DFT results

compound  symmetry  system  theory  remark  result  measured
W4S3Se5  No. 8  -1.5% uniaxial strain parallel to [010]  GFN1-xTB (tight binding)  -  volume 17.9 Å³ per atom  -
W3MnCo4P4  Pm  +0.8% biaxial strain in the (010) plane  PBEsol  -  lattice constant a 5.841 Å; lattice constant b 3.582 Å; lattice constant c 6.703 Å; density 11.44 g/cm³; mean distance to the nearest neighbour 2.266 Å; shortest distance from Mn to its first shell of neighbours 2.367 Å  -
ZrCo2  No. 227  -  PBEsol  -  energy of formation -0.37 eV per atom  formation enthalpy = -107 kJ/mol (298 K, direct synthesis calorimetry)
LaNbO4  P-4m2  -  r2SCAN+D3(BJ)-ATM  -  volume 12.5 Å³ per atom  LaNbO4 (C2/c): volume = 13.95 Å³/atom (diffraction)
TiSi2O6  No. 21  -  rigid-ion Morse (force field)  -  lowest optical phonon at the zone centre (negative if imaginary) -55.29 cm⁻¹  -
vacancy-ordered double perovskite Cs2TeCl6  Fm-3m  -  GLLB-SC  -  hole mass (harmonic mean over directions) 2.643 m_e  -
PbFe2HfO6  No. 146  -  PBE  -  hole mass (harmonic mean over directions) 1.767 m_e; largest spin moment on one atom 3.923 μB  -
GeSi3  P3m1  -2% biaxial strain in the (10-10) plane  PBEsol0  doubtful: the step to a band edge, which was taken from another method's bands, may not hold here  theoretical smallest direct gap 1.854 eV  -
Al6N5As  Pm  -  PET-OMAD-S (machine-learned potential)  -  bulk modulus 157 GPa  -
AgScO2  No. 156  -  PBE  doubtful: the cell is unstable against strain in DFT  shear modulus (Hill average) 14.80 GPa; Young's modulus (Hill average) 41.93 GPa; elastic constant C11 121.6 GPa; elastic constant C12 81.68 GPa; elastic constant C13 58.40 GPa; elastic constant C33 119.5 GPa  -
SnGeSeTe  No. 160  -  PBE  doubtful  hole mass (harmonic mean over directions) 0.167 m_e  -
Au5Cl4Br  No. 139  -  PBEsol0  -  theoretical band gap 0.77 eV  -
InGa2Sb3  P63mc  -  PET-OMat-S+D3(BJ) (machine-learned potential)  -  elastic constant C44 19.87 GPa; Poisson's ratio (Hill average) 0.280; Vickers hardness (empirical estimate) 3.535 GPa; longitudinal speed of sound in a polycrystal 3.715 km/s; transverse speed of sound in a polycrystal 2.054 km/s; elastic Debye temperature 217.1 K  -
Hf2TaNbC4  No. 12  -  PBE  -  lattice constant a 10.71 Å; lattice constant b 3.217 Å; lattice constant c 5.577 Å; density 11.91 g/cm³; mean distance to the nearest neighbour 2.262 Å; β of the conventional cell 100.0 °  -
Ge3Si3N8  No. 5  -2% (010) biaxial strain  PET-OMat-S (machine-learned potential)  -  energy relative to the unstrained cell 8.240 meV/atom; mean in-plane stress, positive in tension -6.107 GPa  -
NaLiAsPN4  No. 82  +1.5% uniaxial strain parallel to [001]  LAK  -  theoretical smallest direct gap 5.217 eV  -